Calculated properties

formula, symmetry, case, functional, remark, result, observed
tetragonal copper cadmium germanium selenide, -, "+2.4% uniaxial strain along [110], other dimensions held", HSE06, -, calculated minimum direct band gap 0.773 eV, "unstrained Cu2CdGeSe4 (tetragonal stannite, I-42m): band gap = 1.2 eV (single crystal, 300 K, optical absorption)"
SbGaCl6, R-3, -, DD-r2SCANH, -, calculated minimum direct band gap 3.714 eV, -
Ba4C2N4Br2ICl, P1, -, HSE06, -, calculated minimum direct band gap 4.995 eV, -
BrLiO₂, P4₂/ncm, on the lattice of LiO2Cl, RS-DDH, -, calculated minimum direct band gap 3.623 eV, -
C₂₄H₁₂B₂N₄S₄, P1̄, at 0.5 GPa, HSE06+D3(BJ), -, calculated minimum direct band gap 1.279 eV, -
alpha-PbO2-type GeO2, Pbcn, -, HSE06, -, calculated minimum direct band gap 4.064 eV; Hill-averaged shear modulus G_H 149.6 GPa; aggregate Young's modulus Y (VRH) 378.2 GPa; Poisson's ratio (Voigt–Reuss–Hill average) 0.264; isotropic aggregate V_P 8.556 km s⁻¹; polycrystalline transverse sound velocity 4.845 km s⁻¹, "GeO2 (amorphous): shear modulus = 18 GPa, longitudinal speed of sound = 3.61 km/s (290 K); GeO2 (amorphous, vitreous): Young's modulus = 43.3 GPa (298 K), Poisson's ratio = 0.197 (298 K); GeO2 (rutile, P42/mnm): band gap = 4.6 eV (single crystal, spectroscopic ellipsometry), transverse speed of sound = 4.9 km/s (298 K)"
C₁₃H₁₀N₄O₅, C2, -3% biaxial strain in the (010) plane, HSE06+D3, -, calculated minimum direct band gap 3.006 eV; total energy per atom referenced to zero strain 2.670 meV per atom; average in-plane stress (tensile positive) -1.257 GPa, -
LiCdI3, C2/m, -0.8% uniaxial strain along [100], HSE06+D3, -, calculated minimum direct band gap 3.619 eV, -
ordered In₀.₅Ga₀.₅S₀.₅Se₀.₅, R3m, +1.6% biaxial strain in the (0001) plane, TASK, -, calculated minimum direct band gap 1.541 eV, -
ordered Mg₀.₂Zn₀.₈Se₀.₈Te₀.₂, Imm2, -3.6% biaxial strain in the (001) plane, LC-ωPBE, "doubtful: the k-mesh, or the interpolation on it, may be too coarse", calculated minimum direct band gap 8.393 eV, -
theta-tantalum mononitride, P6̄m2, -3.6% biaxial strain in the (10-10) plane, HSE03, doubtful, calculated minimum direct band gap 0.672 eV, -
Bi₂STe₂, Cm, -, rev-vdW-DF2, -, calculated minimum direct band gap 0.464 eV, "Bi2STe2 (R-3m): band gap = 0.22 eV (polycrystal, from the Seebeck coefficient against temperature)"
SrYAgSe3, Cmcm, +1% biaxial strain in the (100) plane, HSE06, -, calculated minimum direct band gap 2.435 eV, -
CO₂ (carbon dioxide), Pbcn, at 2 GPa, LDA, "doubtful: the pseudopotential, basis or grid may have caused an error", calculated minimum direct band gap 7.324 eV, -
CsLiWO4, I-4, -, PBE0, -, calculated minimum direct band gap 7.021 eV, -
BF₁₅O₃Te₃, P6₃/m, +3% biaxial strain in the (0001) plane, PBEsol+D3(BJ), -, calculated minimum direct band gap 4.403 eV, -
rutile SnO2, P42/mnm, -0.8% uniaxial strain along [110], HISS, -, calculated minimum direct band gap 4.445 eV; total energy per atom referenced to zero strain 0.913 meV per atom; stress along the uniaxial loading direction (positive for tension) -3.303 GPa, SnO2 (P42/mnm): band gap = 3.5 eV (n-type electrode)
Cs2K3AuO2Te, P-4m2, -, HISS, -, calculated minimum direct band gap 2.955 eV, -
Al₂As₃Ga, P3m1, +2.4% biaxial strain in the (0001) plane, optB88-vdW, -, calculated minimum direct band gap 0.688 eV, -
ordered In₀.₆Ga₀.₄P₀.₈As₀.₂, I4̄m2, -, HSE06, -, calculated minimum direct band gap 1.435 eV, -
Cd₆HgTe₇, I4̄m2, -, PBEsol, -, calculated minimum direct band gap 0.390 eV, -
As₂Ca₃Lu₃PS₃, Cm, -, ωB97X, -, calculated minimum direct band gap 6.310 eV, -
C₆H₆N₂O₄Se, Cc, on the lattice of C6H6N2O4S, rVV10, -, calculated minimum direct band gap 2.442 eV, -
cubic trihafnium tetranitride, -, -1.5% biaxial strain in the (110) plane, GW (G0W0@PBEsol), -, calculated minimum direct band gap 1.632 eV, "unstrained Hf3N4 (I-43d): band gap = 1.8 eV (at an unstated temperature, by x-ray absorption and emission)"